DFT results

Co3Ni (Pm-3m) by revTPSS -> calculated band gap 0.00 eV
Ta3Ir (Pm-3n) by r²SCAN (remark: without LO-TO splitting) -> top zone-centre optical mode 278 cm-1
SnGeS4 (I-4), biaxially strained by +4.5% in the (100) plane by r²SCAN -> energy relative to the unstrained structure 14.69 meV atom⁻¹, average in-plane stress (σ_xx + σ_yy)/2 (tensile > 0) 1.857 GPa
RbNa2AgSO (Pmn21) by SevenNet-l3i5 (machine-learned potential) -> volume 25.2 A^3/atom
CaHfO3 (R3c) by PBEsol -> frequency of the lowest Γ-point optical mode (negative values denote imaginary frequencies) 158.5 cm-1, orientationally averaged electronic relative permittivity ε_r,∞ 4.355, direction-averaged n(0) 2.087
marcasite-type OsP2 (Pnnm) by LAK -> enthalpy of formation -0.53 eV/atom; vs experimental value: formation enthalpy -31.5 kcal/mol, or -0.455 eV/atom (298 K)
MgZn4Se2Te3 (R3m), -2% [1-100] uniaxial strain by PBEsol -> volume 26.4 A^3/atom
Sr2PtH4 (I4/mmm), biaxially strained by -2% in the (001) plane by PBEsol -> frequency of the lowest Γ-point optical mode (negative values denote imaginary frequencies) 91.15 cm-1
Ga2Al2N3As (Cmm2) by PBEsol -> enthalpy of formation -0.58 eV/atom
2H-CrS2 (P63/mmc), +3.6% shear strain between [11-20] and [0001] by r²SCAN+D3(BJ) -> frequency of the lowest Γ-point optical mode (negative values denote imaginary frequencies) 21.70 cm-1
BaSr2CaSe4 (Cmmm), -1.5% biaxial strain in the (010) plane by TPSSh -> calculated band gap 2.63 eV
Zr2Co2Ni (Immm) by EAM (force field) (remark: without LO-TO splitting) -> top zone-centre optical mode 324 cm-1
Hf2TaNbGe2 (Immm) by PBEsol (remark: doubtful: it relaxed to a cell whose proportions differ from the given one's by over 8%) -> volume 17.9 A^3/atom
chalcopyrite AgAlSe2 (I-42d), +2% [001] uniaxial strain by B1WC -> volume 24.0 A^3/atom; vs experimental value: unstrained AgAlSe2 (I-42d): volume 23.83 Å³/atom (diffraction)
MgZn4Se3Te2 (R3m) by PET-MAD-S 1.6 (machine-learned potential) -> enthalpy of formation -0.81 eV/atom
BaRh2GeAs (Fmm2) by PBEsol+DMFT -> calculated band gap 0.00 eV
ZrFe2Ga (Fm-3m), lattice parameters set to TiFe2Ga values by PBEsol+DMFT -> calculated band gap 0.00 eV
W2PtRu (Amm2) by r²SCAN+SOC -> density of states N(E) averaged over approximately E_F ± 0.2 eV 0.798 states/eV per atom
Ba2LaAu (P4/mmm) by r²SCAN+SOC -> volume 40.8 A^3/atom
GaAlPBi (Pmm2) by PET-OMAD-S (machine-learned potential) (remark: without LO-TO splitting) -> top zone-centre optical mode 385 cm-1
SrMg2PAs (P3m1) by PBEsol -> C13 28.04 GPa, C33 95.22 GPa, C44 45.04 GPa, isotropic Poisson ratio (VRH) 0.204, longitudinal sound velocity v_l (polycrystalline) 5.623 km/s, polycrystalline transverse sound velocity 3.428 km/s
Sc6Pd4AlIn (I4/mmm) by PBEsol -> bulk modulus B_0 102 GPa
Ga5N2Sb3 (R3m) by PET-MAD-S 1.6 (machine-learned potential) -> enthalpy of formation 0.12 eV/atom
Na3LuBrCl5 (P1) by PBEsol -> conduction-band effective mass 0.39 m0
LiZrIrPb (F-43m) by vdW-DF-cx -> frequency of the lowest Γ-point optical mode (negative values denote imaginary frequencies) 136.8 cm-1
Ca2FeN2 (C2/m) by vdW-DF (remark: not the ground state) -> total magnetic moment per atom 0.40 Bohr magnetons per atom
CaS2 (I4/mcm) by r²SCAN -> conduction-band effective mass 0.58 m0
LaTe2 (C2/m), -0.75% [100] uniaxial strain by PBEsol (remark: doubtful) -> ε_s 27.4
NiAu (P4/nmm), at 6 GPa by LDA+SOC -> calculated band gap 0.00 eV
Ca2CdSeO6 (R3), on the lattice of Ca2CdTeO6 by B3LYP -> calculated direct band gap 3.030 eV
Mg2Ge4Te3Se3 (Cm) by PBEsol (remark: doubtful) -> orientationally averaged electronic relative permittivity ε_r,∞ 23.31, direction-averaged n(0) 4.828
ScTi2N2 (Immm) by r²SCAN -> density of states N(E) averaged over approximately E_F ± 0.2 eV 0.505 states/eV per atom, direction-averaged ω_p 3.976 eV, orientationally averaged ρλ figure of merit 12.39 10⁻¹⁶ Ω m²